ScGe2SbTe5 [P3m1, no. 156] (-1% biaxial strain in the (0001) plane) was studied in HSE06, where its calculated band gap equals 0.66 eV.

Within PBE, ordered CdSe0.75Te0.25 [P3m1, no. 156] (-1.2% biaxial strain in the (0001) plane) (remark: doubtful: the gap is so narrow that the bands may be crossed or inverted) is found to have a calculated band gap of 0.03 eV.

Within HSE06, zinc-blende GaAs [F-43m] is found to have a calculated band gap of 1.01 eV. Experimentally, it has a band gap of 1.42 eV (sphalerite, 298 K).

Within HSE06@PBE, HgAs2O6 [P-31m, no. 162] (+2.25% biaxial strain in the (0001) plane) is found to have a calculated band gap of 2.00 eV.

Within HSE06, a sheet of HfSnN2Cl2 is found to have a calculated band gap of 3.17 eV.

Within PBE0@PBE, Pb2ZrSnO6 [Amm2, no. 38] (-1% biaxial strain in the (100) plane) is found to have a calculated band gap of 4.47 eV.

Within HSE06, Ag2S [Cmcm] (-1.5% biaxial strain in the (001) plane) is found to have a calculated band gap of 2.26 eV. Measurements on unstrained Ag2S (P21/c) find a band gap of 1.1 eV (approximate).

Within PBEsol, Zr2CN [P4/mmm] (-1.5% biaxial strain in the (100) plane) is found to have a calculated band gap of 0.00 eV.

LuSnPBr [R3m, no. 160] (+0.75% uniaxial strain along [0001]) was studied in r²SCAN, where its calculated band gap equals 0.00 eV.

Within r²SCAN, vanadium nitride [P-62m, no. 189] is found to have a calculated band gap of 0.00 eV. Experimentally, VN (NaCl type, Fm-3m) has a band gap of 0 eV (a metal, no gap).

Within PBE0@PBE, Cs4BiTaCl12 [R-3m, no. 166] (+1% biaxial strain in the (0001) plane, other dimensions held) is found to have a calculated band gap of 3.11 eV.

Within HSE06@PBE, a 2D slab of tungsten ditelluride (+1% biaxial strain in its plane) is found to have a calculated band gap of 1.51 eV.

Within GFN1-xTB (tight binding), TiMoS3Se [P3m1, no. 156] (+1.5% biaxial strain in the (0001) plane) (remark: doubtful: it relaxed to a cell whose proportions differ from the given one's by over 8%) is found to have a calculated band gap of 0.00 eV.

iridium ditelluride [Pnnm, no. 58] was studied in PBEsol, where its calculated band gap equals 0.00 eV. In the lab, IrTe2 (C2/m) shows a band gap of 0 eV (a metal, no gap).

Within HSE06@PBE, HfGeO4 [P-4m2] (at 5 GPa) is found to have a calculated band gap of 2.72 eV.

Within HSE06@PBE, ordered AlAs0.5Sb0.5 [P3m1, no. 156] is found to have a calculated band gap of 1.07 eV.

Within AM05, BaCd2S3 [Cmmm, no. 65] is found to have a calculated band gap of 0.00 eV.

Within PBEsol, In3GaTe2Se2 [C2, no. 5] (-0.8% uniaxial strain along [001]) is found to have a calculated band gap of 0.00 eV.

Mn2B [I4/mcm] was studied in LDA, where its calculated band gap equals 0.00 eV. As measured, Mn2B (phase not stated) has a band gap of 0 eV (a metal, no gap).

Fe3Pt2Pd3Ni4 [P2/m, no. 10] was studied in r²SCAN, where its calculated band gap equals 0.00 eV.

Within GW (G0W0 from PBEsol), cubic strontium stannate [Pm-3m, no. 221] is found to have a calculated band gap of 2.44 eV. Experimentally, SrSnO3 (orthorhombic perovskite, Pnma) has a band gap of 4.27 eV (indirect).

ScNbP2Cl2 [Pm, no. 6] was studied in vdW-DF-C09, where its calculated band gap equals 0.00 eV.

Within rev-vdW-DF2, PbSnS2 [Pmc21] is found to have a calculated band gap of 0.82 eV. Measurements on PbSnS2 (Pnma) find an optical gap of 1.05 eV.

Within HSE06@PBE, beta-gallium(II) sulfide is found to have a calculated band gap of 2.26 eV. When it is measured, the band gap is 2.53 eV.